Calculated properties

According to r2SCAN meta-GGA, Sr2AlVO6 in Fm-3m has a gap slope with pressure of 8.4 meV/GPa, a calculated gap slope with log volume of -1.61 eV, a calculated least direct gap slope with log volume of -1.78 eV and a hydrostatic bulk modulus of 191 GPa.
At the r2SCAN+rVV10 level, BaS4Sn3 in Cmcm shows a gap slope with pressure of -158 meV/GPa, a calculated gap slope with log volume of 4.72 eV, a calculated least direct gap slope with log volume of 4.72 eV and a hydrostatic bulk modulus of 29.8 GPa.
According to r2SCAN+U, Ba8O22V7 in C2/m has a gap slope with pressure of 10.9 meV/GPa, a calculated gap slope with log volume of -1.04 eV, a calculated least direct gap slope with log volume of -1.10 eV, a log moment slope with log volume of 0.12 and a hydrostatic bulk modulus of 95.5 GPa.
At the r2SCAN+rVV10 level, Cu2MoO7Se in P2_1/c shows a gap slope with pressure of -31.0 meV/GPa, a calculated gap slope with log volume of 1.68 eV, a calculated least direct gap slope with log volume of 1.56 eV, a log moment slope with log volume of 0.05 and a hydrostatic bulk modulus of 54.1 GPa.
At the r2SCAN meta-GGA level, ordered Hf0.5Ti0.5O2 in I4_1md shows a gap slope with pressure of 10.5 meV/GPa, a calculated gap slope with log volume of -2.32 eV, a calculated least direct gap slope with log volume of -2.63 eV and a hydrostatic bulk modulus of 222 GPa. When Hf0.5Ti0.5O2 (columbite-type (alpha-PbO2), disordered cations, Pbcn) is measured, the bulk modulus is 147 GPa (ceramic, 300 K, high-pressure x-ray diffraction).
According to r2SCAN meta-GGA, Mg2O7Te2 in Cm has a gap slope with pressure of 50.6 meV/GPa, a calculated gap slope with log volume of -3.76 eV and a hydrostatic bulk modulus of 74.3 GPa.
At the r2SCAN+rVV10 level, LaP3Sr3 in P2_13 shows a gap slope with pressure of -49.4 meV/GPa, a calculated gap slope with log volume of 2.37 eV, a calculated least direct gap slope with log volume of 2.37 eV and a hydrostatic bulk modulus of 48.0 GPa.
At the r2SCAN+rVV10 level, GaKSe2 in C2/c shows a gap slope with pressure of 116 meV/GPa, a calculated gap slope with log volume of -3.50 eV, a calculated least direct gap slope with log volume of -3.50 eV and a hydrostatic bulk modulus of 30.2 GPa.
At the r2SCAN meta-GGA level, AlBaN7O2Si5 in P1 shows a gap slope with pressure of 44.7 meV/GPa, a calculated gap slope with log volume of -7.20 eV and a hydrostatic bulk modulus of 161 GPa.
At the r2SCAN+rVV10 level, Bi2Ge2S5 in P-3m1 shows a gap slope with pressure of -71.1 meV/GPa, a calculated gap slope with log volume of 2.79 eV, a calculated least direct gap slope with log volume of 3.72 eV and a hydrostatic bulk modulus of 39.3 GPa.
According to r2SCAN meta-GGA, potassium plumbite (K2PbO2) in P-1 has a gap slope with pressure of 3.1 meV/GPa, a calculated gap slope with log volume of -0.07 eV, a calculated least direct gap slope with log volume of -0.07 eV and a hydrostatic bulk modulus of 23.4 GPa.
At the r2SCAN meta-GGA level, Ag2AsS2 in Pc shows a gap slope with pressure of -9.1 meV/GPa, a calculated gap slope with log volume of 0.41 eV, a calculated least direct gap slope with log volume of -0.04 eV and a hydrostatic bulk modulus of 44.8 GPa.
According to r2SCAN+rVV10, BiO(NO3) in Pcca has a gap slope with pressure of 5.8 meV/GPa, a calculated gap slope with log volume of -0.36 eV, a calculated least direct gap slope with log volume of -0.53 eV and a hydrostatic bulk modulus of 61.4 GPa.
At the r2SCAN+rVV10 level, AuCaSbSr in F-43m shows a gap slope with pressure of -29.2 meV/GPa, a calculated gap slope with log volume of 1.37 eV and a hydrostatic bulk modulus of 46.8 GPa.
At the r2SCAN meta-GGA level, GdTiO3Cl in C2/m shows a gap slope with pressure of 14.8 meV/GPa, a calculated gap slope with log volume of -1.40 eV, a calculated least direct gap slope with log volume of -1.44 eV, a log moment slope with log volume of 0.01 and a hydrostatic bulk modulus of 94.7 GPa.
According to r2SCAN+U, AgCoF6Sr in P4_2nm has a gap slope with pressure of -59.3 meV/GPa, a calculated gap slope with log volume of 3.95 eV, a calculated least direct gap slope with log volume of 3.85 eV, a log moment slope with log volume of 0.07 and a hydrostatic bulk modulus of 66.7 GPa.